Calculated properties

Mg3Be4CO2N2 (R-3m), pH: 7; a Pourbaix diagram (r2SCAN, with tabulated energies of ions and oxides); driving force to decompose in water at pH 7 and 1.23 V 2.62 eV per atom; share of its atoms other than O and H that dissolve or leave as gas at pH 7 and 1.23 V 60 %; volume of the solids with oxygen that it turns into at pH 7 and 1.23 V, over its own 0.6